According to DFT (LDA), Sn2PtTe6 in P-3m1 has a DOS near EF (about ±0.2 eV) of 0.524 states/eV per atom. At the DFT-PBE level, Mo4Se3Te5 in Pm shows a DOS near EF (about ±0.4 eV) of 0.341 states/eV per atom. At the DFT-PBE level, LiMgPtSn in F-43m shows a minimum optical phonon frequency ω_min at the Γ point (imaginary modes negative) of 115.4 cm^-1. According to DFT-PBE, β-quartz SiO2 has a ΔHf of -2.79 eV atom⁻¹. When SiO2 (alpha quartz, P3121) is measured, the formation enthalpy is -910.7 kJ/mol, or -3.146 eV/atom (single crystal, 298.15 K). According to HSE06@PBE, Ga4Al2P3As3 in P-4m2, No. 115 has a calculated minimum direct band gap of 1.939 eV. According to SevenNet-l3i5 (machine-learned potential), Cd3HgS3Se in Pm, No. 6 (+1.5% [001] uniaxial strain) has a volume of 27.5 Å3/atom. According to r2SCAN+rVV10, siderite (FeCO3) in R-3c, No. 167 (lattice parameters set to MnCO3 values) has a maximum local spin moment of 3.680 μB. In the lab, unstrained FeCO3 (calcite type, R-3c) shows an ordered moment of 5 μB (for Fe, neutron diffraction). At the DFT-PBE level, YLuO3 in P3m1 shows a bulk elastic modulus of 146 GPa. At the DFT-PBEsol level, LuPb2SbO6 in P4/mmm, No. 123 shows a calculated minimum direct band gap of 0.336 eV. At the DFT-PBE level, CaPbTi2O6 in Pmm2 (at 2.5 GPa) (remark: doubtful) shows a me* of 0.89 m0. At the DFT-PBE level, ordered CdS0.8Se0.2 in C2/m, No. 12 shows a volume of 21.4 Å3/atom. According to DFT-PBEsol, HfC in P6_3mc, No. 186 has a volume of 14.3 Å3/atom. At the DFT-r2SCAN level, Re3B in Cmcm, No. 63 (under 6 GPa pressure) shows a volume of 12.2 Å3/atom. In the lab, Re3B (Cmcm) at ambient pressure shows a volume of 12.21 Å³/atom (diffraction). At the PET-OMat-S (machine-learned potential) level, Al6N5P in P3m1, No. 156 shows an elastic stiffness c44 of 86.75 GPa, a ν_VRH of 0.254, a Vickers hardness (empirical model) of 13.64 GPa, a longitudinal wave velocity of the polycrystalline aggregate of 9.458 km s⁻¹, a polycrystalline shear wave velocity of 5.433 km s⁻¹ and a ΘD (elastic) of 787.2 K. According to DFT-r2SCAN, beta-CsCl (remark: without LO-TO splitting) has a maximum zone-center phonon frequency (no LO-TO splitting) of 102 cm^-1. In experiments on CsCl (Pm-3m), the highest zone-centre phonon is 101 cm⁻¹ (film, far-infrared transmission). According to EAM (force field), B2 TiNi has a volume of 14.2 Å3/atom. As measured, TiNi (P21/m) has a volume of 13.68 Å³/atom (diffraction).